Simulation summary

r2SCAN predicts that Ga3N2P (#186) (at a pressure of 1.5 GPa) has a computed E_g of 0.0 eV.
PBE+D3(BJ) predicts that an isolated sheet of Hf4S3Se3Te2 (remark: doubtful) has an E_vac − E_F of 5.1 eV.
PBE predicts that BaCrO2 (#123) has a unit-cell parameter a of 3.991 Å, a c-axis lattice parameter of 3.927 Å, a ρ of 5.875 g/cm³, a ⟨d_NN⟩ of 2.197 Å, a minimum first-shell coordination distance d_min of Ba of 2.800 Å and a longest Ba bond length in the first coordination shell of 2.800 Å.
PBE+U gives Gd2P5Pd5Sr2 (#63) a volume per atom of 20 A^3/atom.
r2SCAN+D3(BJ) gives Al4S2SeTe (#156) (ordered P3m1 structure with 0% unlike-atom pairs) (remark: doubtful: it includes the strain energy of another functional's geometry) a heat of formation of -0.8 eV atom⁻¹.
BLYP gives wurtzite cadmium(II) selenide a c33 of 70.13 GPa, a c44 of 11.97 GPa, a Poisson's ratio (Hill) of 0.337, a longitudinal sound speed in the polycrystalline material of 3.421 km s⁻¹, a v_t (polycrystal) of 1.698 km s⁻¹ and a Debye temperature (elastic) of 179.4 K. Experimentally, it has a C33 of 84.51 GPa (single crystal, 298 K), a C44 of 13.15 GPa (single crystal, 300 K), a Poisson's ratio of 0.37, a longitudinal speed of sound of 3.68 km/s (polycrystal, 295 K, ultrasonic pulse-echo), a transverse speed of sound of 1.54 km/s (300 K) and a Debye temperature of 180 K.
PBEsol predicts that NaLaTi2O6 (P4/mmm) (+3.38% shear strain between [110] and [001]) has a computed E_g of 1.9 eV.
PBEsol predicts that As2BaCoCu (#22) has a volume per atom of 20 A^3/atom.
PBEsol predicts that C2Ge4PbSi5 (#8) ((001)-plane biaxial strain: +1%) has a volume per atom of 19 A^3/atom.
rigid-ion Morse (force field) gives MgO6Zn5 (#8) a G_H of 37.50 GPa and a Hill-averaged Young's modulus of 103.6 GPa.
SCAN predicts that B2C2Cd3Ge3 (#187) (at a pressure of 1.5 GPa) has a D(E) averaged from about 0.2 eV below to about 0.2 eV above E_F of 0.316 states/eV per atom.
revPBE predicts that MnOsTi2 (#225) (at a pressure of 6 GPa) has a D(E) averaged from about 0.2 eV below to about 0.2 eV above E_F of 0.659 states/eV per atom, a ⟨v_F⟩ of 4.360 10⁵ m/s, a spin polarization near the Fermi level of -21.69 % and a max. atomic spin moment m_s of 0.583 μB.
rev-vdW-DF2 gives CdNiO4 (#38) a volume per atom of 11 A^3/atom.
PBE+U predicts that GeO6Sc2Ti (#146) (under biaxial strain of +2% in the (0001) plane, other dimensions fixed) has a computed direct band gap of 2.122 eV.
HSE06@PBE gives O6Sr2TeZn (#12) a computed E_g of 3.2 eV. When it is measured, the band gap is 4.14 eV (powder, 298 K, diffuse reflectance).
MACE-MPA-0 (machine-learned potential) gives AlGaInSb3 (#44) a heat of formation of -0.1 eV atom⁻¹.
SCAN gives BInNSb (#160) a heat of formation of 0.1 eV atom⁻¹.
HSE06@PBE predicts that thortveitite-type indium digermanate (#12) has a computed E_g of 3.8 eV. As measured, it has a band gap of 4.43 eV.
PBEsol predicts that O6PbSrTi2 (#38) ((001)-plane biaxial strain: -1%) (remark: doubtful) has a m_e* of 0.74 m_e.
PBE+U gives Be3F9MnRb (#188) a magnetization M of 0.4 μB per atom.
PBEsol predicts that IrLi2O6Re (#146) ((0001)-plane biaxial strain: +1%) has a perpendicular strain ε_⊥ along the (0001) normal of -1.131 %.
r2SCAN predicts that K2NiF4-type MnO4Sr2 (-1% [110] uniaxial strain) has a magnetization M of 0.0 μB per atom.
HSE06@PBE gives In2O4Pb (#40) (under +0.75% shear between [001] and [010]) a computed direct band gap of 3.648 eV.
PBE predicts that AuCuNi4Sn2 (#166) (-1.5% [11-20] uniaxial strain) has a computed E_g of 0.0 eV.